Simulation summary

Q: What does GGA-PBEsol give for a Nb atom occupying a Pt lattice site (NbPt) in platinum monosulfide [P4$_2$/mmc] (1 in 16) (remark: doubtful)?
A: The net spin magnetisation per cell is 0.251 μB and the largest local spin magnetic moment μ$_{spin}$ is 0.076 μB.

Q: What does HISS give for a (110)-oriented surface of Ga2 Se1 Si1 [I$\bar{4}$2d] (6.0 Å film) (remark: doubtful: it includes the strain energy of another functional's geometry)?
A: The E$_{surf}$ is 0.81 J m-2.

Task: estimate the GGA-PBEsol result for the (100) surface of NiAlNO [P4/nmm] (5.3 Å film).
Answer: net magnetization 0.13 μB per atom

Task: estimate the r²SCAN result for Ca1 Pd4 Sn2 [I4/mcm].
Answer: volume per atom 19.6 A^3/atom

Task: estimate the r²SCAN result for an As atom occupying a W lattice site (AsW) in nickel(II) tungstate [P2/c] (12.5% As) (remark: not the ground state).
Answer: largest local spin magnetic moment μ$_{spin}$ 1.751 μB

Q: What does TPSS give for Cr1 Ga4 Ti4 W1 [P4/m]?
A: The electronic density of states near the Fermi level (within about 0.4 eV) is 0.652 states/eV per atom, the spin polarisation of the electronic states near the Fermi level is -17.67 % and the largest local spin magnetic moment μ$_{spin}$ is 2.998 μB.

Q: What does r²SCAN give for a neutral Hg vacancy (VHg) in Cs1 Hg1 Rb1 Te1 [F$\bar{4}$3m] (32-atom cell)?
A: The average nearest-neighbor outward relaxation at the defect site is -0.013 Å and the maximum change in position of a host atom is 0.035 Å.

Q: What does GGA-PBEsol give for F6 Ni2 Sr1 [C2/m]?
A: The theoretical VBM–CBM gap is 1.49 eV.

Task: estimate the GGA-PBEsol result for a neutral H vacancy (VH) in Br2 H4 Mn1 O2 [C2/m] (36-atom cell) (remark: not the ground state).
Answer: average nearest-neighbor outward relaxation at the defect site 0.148 Å and maximum change in position of a host atom 0.375 Å

Q: What does PET-OMat-S (machine-learned potential) give for a La atom occupying a Ba lattice site (LaBa) (site 2 of 2) in Ba2 Si1 Te4 [P2$_1$/m] (1 in 8)?
A: The energy of substitution is 0.60 eV.

Q: What does r²SCAN give for Pd4Pt2Ge3 [Amm2]?
A: The volume per atom is 15.2 A^3/atom.

Task: estimate the MACE-MPA-0 (machine-learned potential) result for FeMn2CoNi8 [P-31m].
Answer: ΔH$_f$ -0.02 eV/atom

Q: What does HSE give for ilmenite nickel(II) titanate [R$\bar{3}$] (remark: not the ground state)?
A: The volume per atom is 10.0 A^3/atom.
When it is measured, the volume is 10.11 Å³/atom (diffraction).

Q: What does r²SCAN give for the neutral Cu self-interstitial (Cu$_{\mathrm{i}}$) in FeB-type YCu [Pnma] (32-atom cell, Cu-rich)?
A: The defect formation energy is 1.02 eV.

Task: estimate the r²SCAN result for a neutral Ga-on-Al antisite (site 1 of 2) in GaAl3Sb4 [Pmm2] (32-atom cell).
Answer: average nearest-neighbor outward relaxation at the defect site -0.011 Å and maximum change in position of a host atom 0.011 Å

Task: estimate the DD-RSH-CAM result for Ba1 Li2 Nb2 O7 [I4/mmm].
Answer: theoretical largest spacing between adjacent energy levels near the Fermi level 3.916 eV and theoretical energy of the lowest unoccupied state relative to the highest occupied state 3.916 eV

Q: What does r²SCAN+D3(BJ) give for Pb substituting for Sb (next to 6 Se) in Sb2Se2Te [R3m] (1 in 14)?
A: The energy of substitution is -0.49 eV.

Task: estimate the TM result for a thin film exposing the (010) face of K1 Li2 Sb1 (about 14 Å thick (on the ordered crystal's own axes), with Ag for the outermost Li).
Answer: E$_{vac}$ − E$_{CBM}$ 2.67 eV

Task: estimate the r²SCAN+rVV10 result for Nb1 S6 Sn2 [C2/m].
Answer: electronic density of states near the Fermi level (within about 0.2 eV) 0.218 states/eV per atom

Task: estimate the r²SCAN result for a sheet of SnGeSb4Te8 [C2/m] (2 layers).
Answer: electron effective mass 0.09 m_0

Task: estimate the HSE result for the (001) surface of Na3ScF6 [P21/c] (16.2 Å film).
Answer: E$_{surf}$ 0.41 J m-2

Task: estimate the r²SCAN result for the (100) surface of Mg2C3 [Pnnm] (15.8 Å film).
Answer: theoretical VBM–CBM gap 1.68 eV

Task: estimate the r²SCAN result for a Mg atom occupying a Sc lattice site (MgSc) in B4 Rh3 Sc1 [P6$_3$/m] (1 in 4).
Answer: energy of substitution 2.06 eV

Task: estimate the optPBE-vdW result for a neutral Ca-on-Ba antisite in Ba4Sr4Ca5 [P-1] (26-atom cell).
Answer: electronic density of states near the Fermi level (within about 0.4 eV) 1.537 states/eV per atom

Task: estimate the vdW-DF3-opt1 result for P3 Rh4 Sr1 [P4/mmm].
Answer: electronic density of states near the Fermi level (within about 0.4 eV) 0.387 states/eV per atom

Q: What does r²SCAN give for Au1 Hf4 Rh1 [P4/mmm]?
A: The a is 3.241 Å and the c is 11.13 Å.

Q: What does LC-ωPBE give for a neutral Fe-on-Mg antisite in MgFeAlO4 [Imma] (28-atom cell) (remark: doubtful)?
A: The theoretical largest spacing between adjacent energy levels near the Fermi level is 6.712 eV.

Q: What does SevenNet-0 (machine-learned potential) give for the (010) surface of Pb4SnS3Se2 [Cm] (8.4 Å film)?
A: The E$_{surf}$ is 0.17 J m-2.

Q: What does r²SCAN give for a (11$\bar{2}$0)-oriented surface of Ni3 Pt2 Sn4 [P3m1] (4.2 Å film)?
A: The mean nearest-neighbor separation is 2.523 Å, the distance between the top and bottom atomic planes of the slab is 2.866 Å and the smallest interatomic separation is 2.445 Å.

Task: estimate the GGA-PBEsol result for a neutral In vacancy (VIn) (site 2 of 2) in In2 N8 Sc3 Y3 [P2/m] (32-atom cell) (remark: doubtful: the moment doesn't fit the electron count, so bands are partly filled on this k-mesh).
Answer: net spin magnetisation per cell 2.757 μB and largest local spin magnetic moment μ$_{spin}$ 0.287 μB

Task: estimate the HSE result for chalcopyrite cadmium germanium arsenide.
Answer: theoretical largest spacing between adjacent energy levels near the Fermi level 0.437 eV and theoretical energy of the lowest unoccupied state relative to the highest occupied state 0.437 eV
In the lab, it shows a band gap of 0.53 eV.

Task: estimate the r²SCAN result for a Co atom occupying a Fe lattice site (CoFe) (site 2 of 3) in Fe3 Li4 Nb1 O12 [P2] (1 in 6) (remark: not the ground state).
Answer: net spin magnetisation per cell 17 μB and largest local spin magnetic moment μ$_{spin}$ 2.381 μB